Calculated properties

NbNiSi [P4/nmm] / MACE-MPA-0 (machine-learned potential) / E_form -0.74 eV per atom
Ta2O5 [C2/m], +2% biaxial strain in (100), no Poisson relaxation / DFT-r2SCAN / lowest zone-center optical phonon frequency (negative if imaginary) 126.4 1/cm / average electronic part of the relative permittivity 3.505 / direction-averaged n(0) 1.872 [observed: unstrained Ta2O5 (phase not stated): electronic permittivity 4.84 (from refractive index squared), refractive index 2.24 (single crystal, at 514.5 nm)]
KLi2SbSe3S [Cm] / DFT-r2SCAN / lowest zone-center optical phonon frequency (negative if imaginary) 57.19 1/cm / average electronic part of the relative permittivity 4.666 / direction-averaged n(0) 2.160
L12 Fe3Pt [Pm-3m], +1.5% biaxial strain in the (111) plane / MACE-MPA-0 (machine-learned potential) / mean atomic volume 13.3 Å^3/atom [observed: unstrained Fe3Pt (Pm-3m): volume 12.97 Å³/atom (diffraction)]
Na2YBiTe3Se [Pm] / HISS / theoretical E_gap 2.31 eV
cubic Hf3N4 [I-43d], +1.5% uniaxial strain along [110] / DFT-PBEsol (remark: without LO-TO splitting) / top zone-centre optical mode 676 1/cm
Mg3NBi [Pm-3m] / PET-MAD-S 1.6 (machine-learned potential) / isotropic shear modulus μ (Hill approximation) 50.33 GPa / Young's modulus E in the Hill approximation 122.0 GPa / c11 119.5 GPa / c12 46.31 GPa / c44 62.33 GPa / Poisson's ratio (Hill) 0.212
Ba2SrCaC4O12 [Pm] / MACE-MPA-0+D3(BJ) (machine-learned potential) / E_form -2.49 eV per atom
CdHgSeS [Cc] / MACE-MPA-0+D3(BJ) (machine-learned potential) / bulk elastic modulus 50 GPa
RhNi3 [I4/mmm] / DFT-PBEsol / lowest zone-center optical phonon frequency (negative if imaginary) 188.3 1/cm
Mg2AgZn2Hg [C2/m] / PET-MAD-S 1.6 (machine-learned potential) / mean atomic volume 18.0 Å^3/atom
Co2Fe3 [C2/m] / RPA@PBEsol (remark: doubtful: it includes the strain energy of another functional's geometry) / E_form -0.05 eV per atom